Calculated properties

CoGe2NiTi2 (space group #31) was studied in PET-OMat-S (machine-learned potential), where its lowest optical phonon at the zone centre (negative if imaginary) equals 98.23 cm⁻¹.

AlLuO3 (space group #140) was studied in SevenNet-0+D3(BJ) (machine-learned potential), where its formation energy equals -3.4 eV/atom.

When Si0.5Ge0.5 (diamond-type random alloy, Fd-3m) is measured, the highest zone-centre phonon is 490 cm⁻¹ (film, 300 K, Raman scattering). Within PET-MAD-S 1.6 (machine-learned potential), ordered Si0.5Ge0.5 (space group #40) (uniaxial strain ∥ [100]: -1.6%) (remark: without LO-TO splitting) is found to have a highest zone-center phonon of 482 cm-1.

Within PET-OMat-S (machine-learned potential), ordered In0.5Al0.5P0.5As0.5 (space group #25) is found to have a formation energy of -0.4 eV/atom.

Within optB88-vdW, PtSeTe (space group #156) is found to have a density of states within about 0.2 eV of the Fermi level of 0.322 states/eV per atom and a mean Fermi velocity of 4.716 10⁵ m/s.

CdO2Sn (space group #99) was studied in HSE06@PBE, where its calculated band gap equals 1.1 eV.

Within SCAN, AgAsS2 (space group #166) (remark: doubtful: it includes the strain energy of another functional's geometry) is found to have a formation energy of -0.1 eV/atom.

In the lab, O5Ta2 (Pmmm) shows a volume of 12.73 Å³/atom (diffraction). Within PBEsol, O5Ta2 (space group #8) is found to have a volume of 13 Å³/atom.

ordered BaZr0.5Ti0.5O3 (space group #25) (6 GPa) was studied in GLLB-SC (remark: doubtful), where its hole mass (harmonic mean over directions) equals 1.496 m_e.

Within r2SCAN, As2MgSn (space group #160) is found to have a density of 4.389 g/cm³, a mean distance to the nearest neighbour of 2.582 Å, a lattice constant a of 4.285 Å, a lattice constant c of 20.91 Å and a mean distance from the As site to its 4 nearest neighbours of 2.630 Å.

Within PBE, Ta3NbCN3 (space group Cm) (at 3 GPa) is found to have a density of states within about 0.2 eV of the Fermi level of 0.322 states/eV per atom.

Within optB86b-vdW, Cd2ZnCl6 (space group C2/m) (-0.8% biaxial strain in the (010) plane) (remark: doubtful) is found to have a hole mass (harmonic mean over directions) of 2.314 m_e.

Within GLLB-SC, Zn2As3I (space group C2/c) is found to have an electron effective mass of 0.26 m_e.

Within mBJ, ordered Sn0.5Ge0.5S2 (space group #82) (remark: doubtful) is found to have a hole mass (harmonic mean over directions) of 0.822 m_e.

Within PBE0@PBE, ordered RuGe0.75Si0.25 (space group #146) (-1.5% (0001) biaxial strain, out-of-plane dimension fixed) (remark: doubtful: the step to a band edge, which was taken from another method's bands, may not hold here) is found to have a calculated band gap of 0.8 eV.

Within MS2, AlAs4BGa2 (space group #6) (uniaxial strain ∥ [100]: -0.75%) is found to have an electron effective mass of 0.21 m_e.

N5NbTi2Zr2 (space group #71) (+1.5% (100) biaxial strain) was studied in PBEsol, where its volume equals 11 Å³/atom.

ordered Sn0.5Si0.5S2 (space group #82) was studied in PET-OMat-S (machine-learned potential), where its bulk modulus equals 16 GPa.

CrO6W (space group #225) was studied in CHGNet 0.3.0 (machine-learned potential), where its shear modulus (Hill average) equals 63.40 GPa, its Young's modulus (Hill average) equals 170.2 GPa, its elastic constant C11 equals 363.0 GPa, its elastic constant C12 equals 87.89 GPa, its elastic constant C44 equals 35.50 GPa and its Poisson's ratio (Hill average) equals 0.342.

CrSSe (space group P3m1) was studied in PBEsol, where its magnetic moment equals 0.7 μB/atom.

Ba2O6TaTi (space group #123) was studied in LDA (remark: doubtful: it includes the strain energy of another functional's geometry), where its formation energy equals -3.4 eV/atom.

CrHfN3Nb (space group #156) (uniaxial strain ∥ [0001]: +1%) was studied in AM05, where its density of states within about 0.2 eV of the Fermi level equals 0.361 states/eV per atom, its spin polarisation near the Fermi level equals -7.13 % and its largest spin moment on one atom equals 2.221 μB.

ordered InSbSe1.5Te1.5 (space group #44) (uniaxial strain ∥ [001]: -1%) was studied in r2SCAN, where its energy relative to the unstrained cell equals 0.352 meV/atom and its uniaxial stress, positive in tension equals -0.357 GPa.

In the lab, Al (A1 (fcc), Fm-3m) shows a shear modulus of 27.2 GPa (polycrystal). In the lab, Al (fcc, Fm-3m) shows a Young's modulus of 70.6 GPa (293 K). Within r2SCAN, dhcp Al (initialized in the P63/mmc phase) is found to have a density of states within about 0.2 eV of the Fermi level of 0.363 states/eV per atom, a shear modulus (Hill average) of 39.30 GPa, a Young's modulus (Hill average) of 103.2 GPa and an energy relative to the fcc structure of 19.68 meV/atom.